compound	symmetry	case	method	remark	atomic volume [A^3/atom]	lab value
WMo$_3$S$_2$Se$_6$	Cm, No. 8	-	PET-MAD-S 1.6+D3(BJ) (machine-learned potential)	-	20	-
ordered Mg$_{0.125}$Zn$_{0.875}$O	R3m, No. 160	biaxial ε$_∥$ = -0.5%, (10$\bar{1}$0) plane	rigid-ion Morse (force field)	-	12	-
SrHfZn$_6$Ge$_3$	P$\bar{6}$, No. 174	biaxial ε$_∥$ = -0.8%, (0001) plane	PET-OMat-S (machine-learned potential)	-	18	-
BaSr$_2$Hf$_3$O$_9$	P4/mmm, No. 123	-	SevenNet-0 (machine-learned potential)	-	14	-
TiTaC$_2$	P4/mmm, No. 123	-	TPSS	-	11	-
body-centered cubic Rb	-	-	r2SCAN+SOC	-	95	volume 88.56 Å³/atom (90 K, diffraction)
AuCo2BiO4	C2/m	-	PET-OMat-S (machine-learned potential)	-	12	-
Si$_2$As$_3$PO$_{14}$	P1, No. 1	-	MACE-MPA-0 (machine-learned potential)	-	11	-
ordered Ta$_{0.5}$Nb$_{0.5}$C	P$\bar{6}$m2, No. 187	biaxial ε$_∥$ = -1.5%, (0001) plane	DFT-PBE	-	11	-
Fe	Fm$\bar{3}$m, No. 225	-	SCAN	doubtful	10	volume 11.58 Å³/atom (diffraction)
AuAg$_2$In	P3m1, No. 156	-	DFT-r2SCAN	-	19	-
HfZrMo4	F-43m	at 10 GPa	DFT-PBEsol	-	17	-
Na$_2$CaSnO$_4$	C2/m, No. 12	biaxial ε$_∥$ = +0.8%, (010) plane	PET-OMAD-S (machine-learned potential)	-	13	-
ordered Mg$_{0.5}$Cd$_{0.5}$C$_6$	P6/mmm, No. 191	external pressure of 10 GPa	PET-MAD-S 1.6 (machine-learned potential)	-	10	-
clinopyroxene MgGeO$_3$	C2/c, No. 15	-	DFT-PBE	-	11	volume 10.88 Å³/atom (293 K, diffraction)
CoCu$_2$	Fm$\bar{3}$m, No. 225	-	PET-OMat-S (machine-learned potential)	-	14	-
OsSi	Pm-3m	-	LAK	-	13	OsSi (P213): volume 13.22 Å³/atom (diffraction)
Na$_4$Fe$_3$ZnF$_{12}$	Im$\bar{3}$m, No. 229	-	PBE+U	-	14	-
Hg$_4$Zn$_2$Se$_3$Te$_3$	Pm, No. 6	biaxial ε$_∥$ = +3%, (100) plane	DFT-PBEsol	-	30	-
PSe	P$\bar{3}$m1, No. 164	-	DFT (LDA)	-	19	-
ordered Ge$_{0.5}$Si$_{0.5}$C	P3m1, No. 156	P3m1 site ordering, fraction of unlike pairs = 12%	PET-MAD-S 1.6 (machine-learned potential)	-	11	-
NbMoO$_5$	Amm2, No. 38	-	DFT-PBEsol	-	13	-
AlGaAsP	Pmm2	-	r2SCAN+rVV10	-	21	-
B2 RuAl	-	-	DFT-PBE	-	14	volume 13.39 Å³/atom (diffraction)
GeSiO4	P21/c	-	SevenNet-l3i5 (machine-learned potential)	-	9	-
MgSO	R3, No. 146	-	PBE+D3(BJ)	-	13	-
InGaPAs	P3m1	-	PET-OMAD-S (machine-learned potential)	-	24	-
PtNi$_3$Si$_4$	Pm, No. 6	-	MACE-MPA-0 (machine-learned potential)	-	13	-
Cu$_2$AgSn	Fm$\bar{3}$m, No. 225	biaxial ε$_∥$ = +1.5%, (001) plane	DFT-PBEsol	-	15	-
In$_2$GaN$_3$	Cm, No. 8	biaxial ε$_∥$ = -1.5%, (010) plane	DFT-PBEsol	-	14	-
RhCuAl4	I422	-	DFT (LDA)	-	15	-
CrNiSe2	P-3m1	+0.8% uniaxial strain along [1-100]	PET-OMat-S (machine-learned potential)	-	17	-